Simulation summary

crystal, symmetry, system, functional, remark, result, experiment
Ag₂ZnSiTe₄, I4̄, -, HSE06+D3, -, calculated least direct gap 1.73 eV; density 5.98 g/cm³; energy above competing phases 5 meV/atom, -
TiSi₃₁C₃₂, P4̄3m, (1 1 1) face, r²SCAN, may be polar, surface energy 3.89 J/m², -
Y₂Se₃ (yttrium(III) selenide), Immm, non-spin-polarized, r²SCAN, -, density 4.69 g/cm³; cohesive energy 5.36 eV/atom, Y2Se3 (Fddd): density 5.13 g/cm³
Sr8Be2GeSi5B4O28, P1, no spin, r²SCAN, -, calculated least direct gap 5.45 eV, -
ZrPdSn, F-43m, -, r²SCAN, -, calculated band gap 0.56 eV, -
Na₃CaFe₂(PO₄)₃, C2/c, -, "HSE06, on the structure from r2SCAN+U, of the electrons alone, at long wavelengths", -, birefringence 0.029; refractive index 1.655, -
PbGeTeSe, Cm, -, HSE06 with spin-orbit coupling, -, overall share of the valence edge's spins on one axis in HSE06 73 %; valley splitting of the valence edge in HSE06 0.000 meV; share of Rashba's pattern in the valence edge's spins in HSE06 58 %, -
NbAs₂ (niobium diarsenide), C2/m, -, r²SCAN, -, volume 18.2 Å³ per atom, "volume 18.01 Å³/atom (295 K, diffraction)"
scheelite-type lead molybdate, -, temperature: 300, r²SCAN, -, lattice thermal conductivity in its best direction at 300 K by the Boltzmann equation in r2SCAN 1.35 W/(m K); mean lattice thermal conductivity with one isotope of each element at 300 K by the Boltzmann equation in r2SCAN 1.31 W/(m K); share of the heat-carrying phonons' scattering that is by four-phonon collisions at 300 K by the Boltzmann equation in r2SCAN 15.4 %; free path beyond which half of the heat is carried at 300 K by the Boltzmann equation in r2SCAN 3.5 nm; lattice thermal conductivity along a at 300 K by the Boltzmann equation in r2SCAN 1.35 W/(m K); lattice thermal conductivity along b at 300 K by the Boltzmann equation in r2SCAN 1.35 W/(m K), "thermal conductivity 1.5 W/(m K) (scheelite, single crystal, 298 K)"
InWO₄, C2/m, -, r2SCAN+U, -, bulk modulus 216 GPa, -
NaCu7Ti2Se8, F-43m, -, HSE06, -, density 5.12 g/cm³; energy above competing phases 16 meV/atom, -
Na₂NiSnO₄, P2/m, -, r2SCAN+U, -, volume 11.2 Å³ per atom, -
Pd2CuSn, P4/mmm, (112) surface, r²SCAN, -, work function 4.53 eV, -
Mg₂HgPo₃, Fdd2, -, HSE06, without spin-orbit coupling, calculated band gap 0.72 eV, -
MgTiAs₂O₈, Cmmm, "temperature: 300, grain: 20", "Boltzmann equation in PET-MAD, on a structure that the potential relaxed and DFT didn't", -, share of the lattice thermal conductivity that is tunnelling between modes at 300 K by the Boltzmann equation in a learned potential 2.58 %; share of the heat-carrying phonons' scattering that is by four-phonon collisions at 300 K by the Boltzmann equation in a learned potential 4.8 %; free path beyond which half of the heat is carried at 300 K by the Boltzmann equation in a learned potential 52.0 nm; lattice thermal conductivity along a at 300 K by the Boltzmann equation in a learned potential 11.71 W/(m K); lattice thermal conductivity along b at 300 K by the Boltzmann equation in a learned potential 21.55 W/(m K); lattice thermal conductivity along c at 300 K by the Boltzmann equation in a learned potential 24.22 W/(m K), -
SrHg₄Cd, P6̄, (123̄1) face, r²SCAN, -, surface energy 0.49 J/m², -
Nb5MoInSn, Pmm2, -, r²SCAN, -, calculated band gap 0.00 eV, -
Lu₂ZrS₅, C2/c, -, r2SCAN+rVV10, -, density 5.32 g/cm³; energy above competing phases 57 meV/atom; cohesive energy 5.89 eV/atom, -
YTiTaO₆ (yttrium titanium tantalate), P312, -, "r2SCANh, of the electrons alone, at long wavelengths", -, birefringence 0.251; refractive index 2.094, -
Ca₅MgZn₈O₂N₈, P6₃mc, -, r²SCAN, -, density 4.99 g/cm³; energy above competing phases 30 meV/atom; cohesive energy 3.77 eV/atom, -
AgGaSi₂P₄, I4̄, "temperature: 300, grain: 50, mass of: Si, mass: 72.6", "Boltzmann equation in r2SCAN, with Si's mass set to 72.6", -, "mean lattice thermal conductivity at 300 K by the Boltzmann equation in r2SCAN, with one element's mass changed 20.29 W/(m K); lattice thermal conductivity in its best direction at 300 K by the Boltzmann equation in r2SCAN, with one element's mass changed 20.79 W/(m K); lattice thermal conductivity in its worst direction at 300 K by the Boltzmann equation in r2SCAN, with one element's mass changed 19.29 W/(m K); ratio of the best direction's lattice thermal conductivity to the worst's at 300 K by the Boltzmann equation in r2SCAN, with one element's mass changed 1.08; mean lattice thermal conductivity with one isotope of each element at 300 K by the Boltzmann equation in r2SCAN, with one element's mass changed 20.70 W/(m K); mean width of the phonons, as a share of their frequency, at 300 K by the Boltzmann equation in r2SCAN, with one element's mass changed 0.63 %", -
Cu2CdGeSe2S2, C2, -, r²SCAN, -, shear modulus 27 GPa; Young's modulus 72 GPa, -
PtGa₂, I4/mcm, -, r²SCAN, -, volume 16.4 Å³ per atom, PtGa2 (Fm-3m): volume 17.21 Å³/atom (diffraction)
RhPtSi, P4/nmm, -, r²SCAN, -, volume 14.8 Å³ per atom, -